Computed values

Q: What does HSE06 give for Ca6SnO8 (Fm-3m)?
A: The computed minimum direct band gap is 4.94 eV, the computed SOC-corrected band gap is 4.92 eV, the density is 3.75 g/cm3 and the energy above the lowest-energy combination of other phases is 3 meV/atom.

Task: estimate the r2SCAN+rVV10 result for a neutral Sb vacancy in ScSbTe3 (P21/m) (Sb-rich).
Answer: E_form 1.00 eV

Q: What does HSE06+D3 give for LiZnCl3 (Cmc21)?
A: The computed minimum direct band gap is 5.87 eV, the density is 2.82 g/cm3 and the energy above the lowest-energy combination of other phases is 13 meV/atom.

Q: What does r2SCAN give for NaCu4S4 (P-3m1)?
A: The shear modulus μ is 24 GPa and the Young's modulus (Y) is 63 GPa.

Task: estimate the HSE06 result for SrCaI4 (P2/m).
Answer: computed E_gap 4.51 eV

Task: estimate the r2SCAN result for BiBO3 (bismuth orthoborate) (P21/c).
Answer: electron polaron level below the CBM 2.32 eV, electron self-trapping energy 0.75 eV and Bi-site electron polaron level below the conduction band edge 2.32 eV

Task: estimate the r2SCAN result for the (10-10) facet of Sc2AlH2 (P-3m1).
Answer: specific surface energy 1.31 J/m2

Q: What does r2SCAN give for PbMgO3 (R3c)?
A: The self-trapped hole level depth is 1.13 eV and the hole self-trapping energy is 0.284 eV.

Q: What does HSE06 give for wurtsalt ZnZrN2 (P3m1)?
A: The computed minimum direct band gap is 3.94 eV.

Q: What does r2SCAN give for the (10-3) facet of Ba2ZnGa (P21/m)?
A: The work function Φ is 2.78 eV.

Q: What does r2SCAN, against HSE06's band edges give for vanadium substituting for aluminum in BaAlBO4 (Cm)?
A: The depth of the donor charge transition level from the CBM is 2.77 eV, the acceptor energy level EA measured from the top of the valence band is 4.97 eV and the ionisation energy of the defect's deepest level with respect to the closer band edge is 2.77 eV.

Q: What does r2SCANh give for ReGa26As27 (F-43m)?
A: The total magnetic moment per atom is 0.00 Bohr magnetons per atom.

Q: What does r2SCAN give for LiSr2Ga7 (P-4m2)?
A: The total magnetic moment per atom is 0.00 Bohr magnetons per atom.

Q: What does r2SCAN give for Ca6GeO8 (Fm-3m)?
A: The cell volume per atom is 13.8 Å^3/atom.

Q: What does r2SCAN give for the (101) facet of HfCoZn (Imma) (slab: large)?
A: The E_ads(H) from r2SCAN is -1.06 eV, the E_ads of OH (r2SCAN) is -2.749 eV and the r²SCAN adsorption energy difference ΔE_H − ΔE_OH is 1.68 eV.

Q: What does r2SCAN give for the (100) facet of AcSb (Fm-3m)?
A: The specific surface energy is 0.52 J/m2.

Task: estimate the r2SCAN+D4 result for UNBr (uranium nitride bromide) (R-3m) (remark: the magnetic order is undecided).
Answer: total magnetic moment per atom 0.67 Bohr magnetons per atom

Q: What does HSE06 with spin-orbit coupling give for Ti8O13 (R-3)?
A: The difference between the direct and fundamental band gaps (HSE06+SOC) is 0.10 eV and the decrease in the HSE06 bandgap on including SOC is 0.00 eV.

Task: estimate the RPBE result for the (111) facet of Y4Pd12P (Im-3m).
Answer: RPBE ΔE_ads(*C) 2.52 eV

Task: estimate the r2SCAN+D4 result for Li2TeI6 (R-3).
Answer: cell volume per atom 35.6 Å^3/atom

Q: What does r2SCAN, against HSE06's band edges give for a cobalt interstitial (Co(i)) in Ca3MgO4 (Cmmm)?
A: The acceptor energy level EA measured from the top of the valence band is 5.05 eV.

In experiments on InSb (cubic, F-43m), the density is 5.78 g/cm³. In experiments on InSb (zincblende, F-43m), the cohesive energy is 2.8 eV per atom.
Q: What does r2SCAN+rVV10 give for wurtzite InSb (P63mc)?
A: The density is 5.65 g/cm3, the energy above the lowest-energy combination of other phases is 11 meV/atom and the cohesive energy per atom is 2.90 eV per atom.

Q: What does r2SCAN give for Ni5Si2 (P4/mmm)?
A: The total magnetic moment per atom is 0.00 Bohr magnetons per atom.

In the lab, MnCO3 (R-3c) shows a volume of 10.29 Å³/atom (295 K, diffraction).
Q: What does r2SCAN+U+rVV10 give for rhodochrosite (MnCO3) (R-3c)?
A: The cell volume per atom is 10.2 Å^3/atom.